| Compound | Space group | System | Functional | Result | measured |
|---|---|---|---|---|---|
| bismuth sulfide | R-3m | -0.75% biaxial strain parallel to (0001) | LDA | calculated E_gap 0.6 eV | unstrained Bi2S3 (Pnma): band gap = 1.28 eV |
| theta-tantalum nitride | - | - | PBEsol | heat of formation -1.4 eV per atom | TaN (phase not stated): formation enthalpy = -252 kJ/mol (298 K) |
| MnP-type IrSi | Pnma | - | PBEsol | heat of formation -0.7 eV per atom | formation enthalpy = -134 kJ/mol (298 K) |
| GaAlS3 | C2/m | - | PBEsol | heat of formation -0.8 eV per atom | - |
| NbVSe4 | Cmmm | -2% biaxial strain parallel to (001) | MS2 | DOS near E_F (about ±0.2 eV) 0.558 states/eV per atom; spin polarization ratio near the Fermi energy 47.86 %; largest single-site spin moment (m_max) 1.440 μB | - |
| Ce2NAs | P3m1 | - | PBEsol | largest single-site spin moment (m_max) 0.796 μB | - |
| NbCuO3 | R-3 | - | HSE03 | calculated direct band gap 2.214 eV | NbCuO3 (C2/m): smallest direct gap = 2.09 eV (powder, diffuse reflectance) |
| Ti2Ru3RhAl2 | P4/mmm | -2% biaxial strain in the (001) plane | r2SCAN | unit-cell parameter a 2.985 Å; unit-cell parameter c 12.20 Å; density 8.491 g/cm^3; avg. NN distance r_NN 2.563 Å; minimum first-shell coordination distance d_min of Al 2.552 Å; largest Al–ligand distance in the first coordination shell 3.016 Å | - |
| Al5B2P7 | R3m | - | PBEsol | effective mass of electrons 0.35 m_0 | - |
| HgCd2S3 | P3m1 | +2% biaxial strain parallel to (0001) | LDA | lowest zone-center optical phonon frequency (negative if imaginary) 26.73 1/cm | - |
| platinum diselenide | - | ultrathin sheet, +2.4% equibiaxial in-plane strain | PBE | avg. NN distance r_NN 2.548 Å; vertical height h between the lowest and highest atoms 2.519 Å; minimum first-shell coordination distance d_min of Se 2.548 Å; largest Se–ligand distance in the first coordination shell 2.548 Å | - |
| In6Ag3Cu2Co | P2/m | - | r2SCAN | DOS near E_F (about ±0.4 eV) 0.406 states/eV per atom | - |
| AlB2P3 | P-6m2 | - | PBE+D3(BJ) | heat of formation 0.1 eV per atom | - |
| cubic perovskite strontium hafnate | - | - | HSE06@PBE | calculated direct band gap 5.871 eV | SrHfO3 (Pnma): band gap = 6.1 eV (film, spectroscopic ellipsometry) |
| FeInF4 | C2/c | - | r2SCAN | magnetic moment 0.0 μB/atom | - |
| shandite-type Sn2Ni3S2 | R-3m | - | LDA | DOS near E_F (about ±0.2 eV) 0.485 states/eV per atom | - |
| ordered WS1.75Se0.25 | P3m1 | - | SevenNet-l3i5+D3(BJ) (machine-learned potential) | V/N 18 A^3/atom | - |
| RhCo2Ni | Pmm2 | +2.4% uniaxial strain along [010] | PBE | DOS near E_F (about ±0.2 eV) 1.054 states/eV per atom; spin polarization ratio near the Fermi energy -46.39 %; largest single-site spin moment (m_max) 1.860 μB; E_strain 6.332 meV per atom; tension-positive uniaxial stress 7.253 GPa | - |
| GeSiO3 | Pm-3m | - | MACE-MPA-0 (machine-learned potential) | v_L (polycrystal) 8.774 km/s; polycrystalline transverse sound velocity 4.700 km/s; θ_D from elastic constants 737.3 K | - |
| PbCdSSe | R3m | +0.5% biaxial strain parallel to (11-20) | PBEsol | calculated direct band gap 0.848 eV | - |
| LuVIn | Fmm2 | -0.75% biaxial strain in the (010) plane | MACE-MPA-0 (machine-learned potential) | V/N 21 A^3/atom | - |
| 1T-SnSe2 | P-3m1 | - | PBE+D3(BJ) | V/N 26 A^3/atom | volume = 25.73 Å³/atom (diffraction) |
| B2 cesium chloride | - | -0.5% biaxial strain parallel to (111) | SevenNet-0 (machine-learned potential) | V/N 37 A^3/atom | unstrained CsCl (Pm-3m): volume = 35.04 Å³/atom (diffraction) |
| Ga2Sc3YN6 | P3m1 | - | r2SCAN0 | calculated direct band gap 2.834 eV | - |